[PBEsol] MgInAlSe₂S₂ in C2: electron effective mass = 0.23 electron masses
[SevenNet-0 (machine-learned potential)] Y₂Ni₂Te (yttrium nickel telluride) in P6̄m2, biaxially strained by +2% in the (0001) plane: volume = 23.0 Å³ per atom
[PBEsol] NbWTiC₃ (niobium tungsten titanium carbide) in Cm (remark: without LO-TO splitting): highest zone-center phonon = 653 cm⁻¹
[PET-OMat-S+D3(BJ) (machine-learned potential)] ordered PbCaI₀.₅Br₃.₅ in Cm: volume = 34.9 Å³ per atom
[HSE06+D3(BJ)] CF₅NS₂ in P1̄, under 1 GPa pressure: volume = 14.2 Å³ per atom; vs measured: CF5NS2 (P-1) at ambient pressure: volume 15.72 Å³/atom (diffraction)
[PBEsol] Ta3Nb3As3Sb2P in C2: lowest optical phonon at the zone centre (negative if imaginary) = 81.69 cm⁻¹
[PBEsol] ordered Al₀.₅InGa₀.₅O₃ in P6̄m2 (remark: without LO-TO splitting): highest zone-center phonon = 715 cm⁻¹
[r2SCAN] MgZrPbO5 in P-1: density = 6.551 g/cm³, mean distance to the nearest neighbour = 2.060 Å, lattice constant a = 5.413 Å, lattice constant b = 6.030 Å, lattice constant c = 7.437 Å, mean distance from the Mg site to its 6 nearest neighbours = 2.143 Å
[PBEsol] Mg3BAsO3 in P63/mmc: hole mass (harmonic mean over directions) = 0.194 m_e
[PET-OMat-S (machine-learned potential)] LiFeF₆ (lithium iron fluoride) in R3̄: bulk modulus = 22 GPa
[r2SCAN] In3Al2P3Sb2 in R3m (remark: without LO-TO splitting): highest zone-center phonon = 429 cm⁻¹
[PBEsol] Ba-Na-Y compound BaNa₂Y in P4/mmm: Drude plasma energy (mean over directions) = 2.946 eV, Drude plasma energy (in the basal plane) = 3.271 eV, Drude plasma energy (along c) = 2.153 eV, resistivity times mean free path, ρλ (mean over directions) = 18.13 10⁻¹⁶ Ω m², resistivity times mean free path, ρλ (in the basal plane) = 14.78 10⁻¹⁶ Ω m², resistivity times mean free path, ρλ (along c) = 33.17 10⁻¹⁶ Ω m²